First-principles data

TiPd2 [I4/mmm], -2% uniaxial strain along [001]; MEAM (force field); energy relative to the unstrained cell: 2.527 meV/atom; uniaxial stress, positive in tension: -2.753 GPa
MoPt2-type WPt2, uniaxially strained by -0.75% along [100]; PET-OMAD-S (machine-learned potential) (remark: without LO-TO splitting); highest zone-center phonon: 188 cm⁻¹
tetragonal KHI2 [I4/mcm]; MACE-MPA-0 (machine-learned potential); elastic constant C11: 21.36 GPa; elastic constant C12: 13.33 GPa; elastic constant C13: 4.68 GPa; elastic constant C33: 8.70 GPa; elastic constant C44: 0.03 GPa
LuInO3 [P21/m]; LMBJ; calculated band gap: 4.45 eV
trigonal HfVI6 [P-31m]; v2-sregTM (remark: not the ground state); hole mass (harmonic mean over directions): 1.349 m_e; largest spin moment on one atom: 2.460 μB
orthorhombic CsYHgSe3 [Cmcm]; PET-OMAD-S (machine-learned potential); volume: 30.3 Å³ per atom; vs expt.: volume = 30.65 Å³/atom (153 K, diffraction)
Be2PN3 [Cmc21], +1.5% uniaxial strain along [001]; DFT-r2SCAN; calculated smallest direct gap: 5.700 eV
Sn5Ge4Pb3 [Cm]; PET-OMat-S (machine-learned potential); formation energy: 0.15 eV per atom
cubic RuCuZn2 [Fm-3m]; DFT-PBEsol; density of states within about 0.2 eV of the Fermi level: 0.299 states/eV per atom; mean Fermi velocity: 6.233 10⁵ m/s; shear modulus (Hill average): 56.29 GPa; Young's modulus (Hill average): 152.6 GPa; elastic constant C11: 204.5 GPa; elastic constant C12: 160.8 GPa
rhombohedral TlO3Cl [R3m]; DFT (LDA); static dielectric constant: 14.7
tetragonal Ru3Al5 [P4mm]; HISS; calculated band gap: 0.00 eV
TaSe2H [R3m], on the lattice of TaS2H; HSE06+D3 (remark: without LO-TO splitting); highest zone-center phonon: 1513 cm⁻¹
AgCdSbO4 [I-4], on the lattice of AgZnSbO4; HISS; calculated band gap: 2.69 eV
orthorhombic B5N3PAs [Imm2]; DFT-PBEsol; bulk modulus: 249 GPa
trigonal Zr2S2SeTe [P3m1]; DFT-r2SCAN; density of states within about 0.2 eV of the Fermi level: 0.172 states/eV per atom
triclinic AgBi3Se6 [P-1]; PBEsol+D3(BJ) (remark: doubtful: it relaxed to a cell whose proportions differ from the given one's by over 8%); formation energy: -0.19 eV per atom
In2Ni2Te [P-6m2]; DFT-r2SCAN; lowest optical phonon at the zone centre (negative if imaginary): 45.69 cm⁻¹
orthorhombic MgZn5Se6 [Pmm2]; DFT-r2SCAN; formation energy: -0.94 eV per atom
orthorhombic HfPdPtAu [F222]; vdW-DF2; calculated band gap: 0.00 eV
monoclinic Mg3ZrTi2N6 [C2/m]; optB88-vdW (remark: doubtful); electron effective mass: 0.44 electron masses
LiSn2Br5 [P-1], on the lattice of LiSn2Cl5; DFT-HSE06; calculated band gap: 2.54 eV
trigonal Cd3HgSe2Te2 [P3m1]; DFT-PBEsol (remark: without LO-TO splitting); highest zone-center phonon: 184 cm⁻¹
tetragonal HgMg4S5 [I-4m2]; SCAN+rVV10; electron effective mass: 0.31 electron masses
monoclinic Cd4S3Te [Cm], uniaxial [100] strain of -1.5%, laterally clamped; DFT-r2SCAN; calculated smallest direct gap: 0.910 eV
tetragonal Cs6Au4BrCl [I4/mmm]; rev-vdW-DF2; bulk modulus: 15 GPa
trigonal SrMoF6 [P312], biaxially strained by +0.8% in the (11-20) plane; DFT-r2SCAN; volume: 16.9 Å³ per atom
tetragonal MoFe3Si2 [P4/mmm], uniaxially strained by -0.8% along [001]; LDA (VWN); density of states within about 0.2 eV of the Fermi level: 0.554 states/eV per atom
tetragonal TiPt3 [I4/mmm]; MACE-MPA-0 (machine-learned potential); volume: 15.4 Å³ per atom; vs expt.: TiPt3 (P-3m1): volume = 14.61 Å³/atom (diffraction)
orthorhombic Ti5Sn [Cmmm]; DFT-PBEsol (remark: without LO-TO splitting); highest zone-center phonon: 279 cm⁻¹
tetragonal HfPt2Si2 [I4/mmm]; r2SCAN+rVV10; volume: 15.8 Å³ per atom
tetragonal CaY2AlO [P4/mmm]; DFT-PBEsol; elastic constant C33: 140.3 GPa; elastic constant C44: 57.83 GPa; Drude plasma energy (mean over directions): 3.089 eV; Drude plasma energy (in the basal plane): 3.308 eV; Drude plasma energy (along c): 2.596 eV; resistivity times mean free path, ρλ (mean over directions): 22.99 10⁻¹⁶ Ω m²
orthorhombic CrPd2 [Fmmm]; PBEsol+SOC; magnetic moment: 0.00 μB per atom